When LaAu3SiAl (No. 10) (uniaxial [100] strain of -3%) is calculated with PET-MAD-S 1.6 (machine-learned potential), the V/N is 19.4 Å^3/atom.
Measurements on unstrained TiO2 (P42/mnm) find a volume of 10.39 Å³/atom (300 K, diffraction). When titania (TiO2) (No. 152) (uniaxial [0001] strain of -0.75%) is calculated with GFN1-xTB (tight binding), the V/N is 17.0 Å^3/atom.
We ran PBE on K2PbTiO4 (No. 119) and found that its V/N is 16.0 Å^3/atom.
Experimentally, HfO2 (P21/c) at ambient pressure has a volume of 11.53 Å³/atom (diffraction). We ran PET-OMAD-S (machine-learned potential) on HfO2 (Pca21) (at 8 GPa) and found that its V/N is 10.5 Å^3/atom.
When HfSi4CGe4 (No. 160) is calculated with r2SCAN, the V/N is 19.5 Å^3/atom.
We ran optB88-vdW on CSi7 (No. 215) and found that its V/N is 17.5 Å^3/atom.
We ran PET-MAD-S 1.6 (machine-learned potential) on HgZn4S5 (No. 160) and found that its V/N is 20.8 Å^3/atom.
When Bi2Sb (C2/m) is calculated with PBEsol, the V/N is 32.9 Å^3/atom.
When In3GaO6 (No. 146) is calculated with PET-MAD-S 1.6 (machine-learned potential), the V/N is 11.9 Å^3/atom.
We ran PBE+U on indium(I) oxide (In2O) (No. 224) and found that its V/N is 22.6 Å^3/atom.
We ran PBE on SnSi3O8 (Pmmm) and found that its V/N is 9.2 Å^3/atom.
When Li2ClBr (No. 156) is calculated with r2SCAN, the V/N is 22.7 Å^3/atom.
When PbBiFeTiO6 (Imm2) (-1% biaxial strain in the (100) plane) is calculated with MACE-MPA-0 (machine-learned potential), the V/N is 14.1 Å^3/atom.
We ran PET-OMat-S (machine-learned potential) on Na2Pt (P63/mmc) and found that its V/N is 21.7 Å^3/atom.
When SiGe (C2/m) (+0.75% biaxial strain in the (100) plane) is calculated with Tersoff (force field), the V/N is 21.5 Å^3/atom.
We ran PBE on HgSiNP (No. 156) (uniaxial [11-20] strain of -0.75%) and found that its V/N is 17.7 Å^3/atom.
When thallium phosphide (TlP) (No. 221) is calculated with PBEsol+SOC, the V/N is 21.1 Å^3/atom.
When Pb3Sn2S5 (C2/m) is calculated with LDA, the V/N is 24.7 Å^3/atom.
When In2GaN3 (No. 6) is calculated with PBEsol, the V/N is 14.0 Å^3/atom.
When ZrTaW2Mo4 (No. 166) is calculated with PET-OMat-S (machine-learned potential), the V/N is 16.7 Å^3/atom.
When BiI (C2/m) is measured, the volume is 39.31 Å³/atom (diffraction). When α-BiI (C2/m) is calculated with PBE+D3(BJ), the V/N is 39.1 Å^3/atom.
We ran SCAN on InAlN2 (No. 187) and found that its V/N is 12.6 Å^3/atom.
When Zr2TaNb2N5 (No. 44) (uniaxial [100] strain of +1%) is calculated with PBE, the V/N is 11.3 Å^3/atom.
Experiment gives unstrained BaO2 (I4/mmm) a volume of 16.33 Å³/atom (diffraction). When CaC2-type barium dioxide ((100) biaxial strain, ε = -1.6%) is calculated with MACE-MPA-0 (machine-learned potential), the V/N is 17.1 Å^3/atom.